According to SevenNet-0 (machine-learned potential), Hg$_{2}$Zn$_{2}$SeTe$_{3}$ (Pm) has a cell volume per atom of 31.6 A^3/atom.

At the DFT (PBEsol) level, Sc$_{5}$InN$_{6}$ (scandium indium nitride) (C2/m) shows a cell volume per atom of 11.4 A^3/atom.

According to DFT (PBE), Ta$_{2}$WMoSi$_{8}$ (tantalum tungsten molybdenum silicide) (Cmm2) has a cell volume per atom of 14.2 A^3/atom.

According to PET-MAD-S 1.6 (machine-learned potential), sodium bismuth fluoride (#166) has a cell volume per atom of 15.0 A^3/atom.

At the PET-MAD-S 1.6 (machine-learned potential) level, LiNbS$_{3}$ (lithium niobium sulfide) (R3c) shows a cell volume per atom of 19.4 A^3/atom.

According to DFT (r2SCAN), rutile NbO$_{2}$ has a cell volume per atom of 11.8 A^3/atom. In the lab, NbO2 (I41/a) shows a volume of 11.68 Å³/atom (diffraction).

At the DFT (PBEsol) level, delta′-Ti$_{2}$N (biaxially strained by -0.5% in the (100) plane) shows a cell volume per atom of 12.3 A^3/atom. Experimentally, unstrained Ti2N (I41/amd) has a volume of 12.58 Å³/atom (diffraction).

At the DFT (PBE) level, Si$_{2}$N$_{2}$O (Cmc2$_{1}$) (uniaxial strain ε = -1.2% along [010]) shows a cell volume per atom of 12.1 A^3/atom. In the lab, unstrained Si2N2O (Cmc21) shows a volume of 11.81 Å³/atom (diffraction).

At the vdW-DF-cx level, A-type Y$_{2}$O$_{3}$ (P-3m1) shows a cell volume per atom of 13.4 A^3/atom. Experiment gives Y2O3 (Ia-3) a volume of 14.87 Å³/atom (diffraction).

According to MACE-MPA-0 (machine-learned potential), GaB2N2P (P3m1) (at 12 GPa) has a cell volume per atom of 9.1 A^3/atom.

According to MACE-MPA-0 (machine-learned potential), the Mn-Fe compound MnFe$_{3}$ (C2/m) has a cell volume per atom of 10.7 A^3/atom.

According to DFT (r2SCAN), B2 GaNi has a cell volume per atom of 11.9 A^3/atom. Experiment gives GaNi (Pm-3m) a volume of 12.02 Å³/atom (diffraction).

According to PET-MAD-S 1.6 (machine-learned potential), Pb$_{2}$SSe (R-3m) (biaxially strained by +3% in the (0001) plane) has a cell volume per atom of 28.8 A^3/atom.

At the DFT-LDA level, Ge$_{2}$SbAlTe$_{5}$ (P3m1) (biaxially strained by +1% in the (0001) plane) shows a cell volume per atom of 27.4 A^3/atom.

At the DFT (PBE) level, GaInO3 (Cm) shows a cell volume per atom of 12.7 A^3/atom. When GaInO3 (P63/mmc) is measured, the volume is 11.42 Å³/atom (diffraction).

According to DFT (PBEsol), A15 AuV$_{3}$ has a cell volume per atom of 13.9 A^3/atom. In experiments on AuV3 (Pm-3m), the volume is 15.57 Å³/atom (diffraction).

According to rev-vdW-DF2, Pb$_{2}$ScNbO$_{6}$ (lead scandium niobium oxide) (Pmm2) has a cell volume per atom of 13.9 A^3/atom.

According to DFT (r2SCAN), In$_{4}$P$_{2}$AsSb (R3m) has a cell volume per atom of 28.7 A^3/atom.

According to PBE+rVV10L, SrZn2Sb2 (P-3m1) has a cell volume per atom of 27.4 A^3/atom. Experiment gives SrZn2Sb2 (P-3m1) a volume of 27.06 Å³/atom (diffraction).

At the revTPSS level, InBN$_{2}$ (P-4m2) (uniaxial strain ε = +1.5% along [110]) shows a cell volume per atom of 10.1 A^3/atom.

At the SevenNet-0+D3(BJ) (machine-learned potential) level, HfTe5 (Cmcm) (-2% biaxial strain in the (010) plane) shows a cell volume per atom of 30.7 A^3/atom. As measured, unstrained HfTe5 (Cmcm) has a volume of 32.95 Å³/atom (diffraction).

At the GFN1-xTB (tight binding) level, wurtzite InN (P63mc) shows a cell volume per atom of 17.4 A^3/atom. As measured, it has a volume of 15.39 Å³/atom (diffraction).

According to DFT (r2SCAN), AgReO4 (I41/a) (+3.6% biaxial strain in the (100) plane) has a cell volume per atom of 14.3 A^3/atom. Experiment gives unstrained AgReO4 (I41/a) a volume of 14.18 Å³/atom (297 K, diffraction).

At the SevenNet-l3i5 (machine-learned potential) level, the Fe-Ni compound Fe$_{3}$Ni (Pm-3m) shows a cell volume per atom of 11.6 A^3/atom.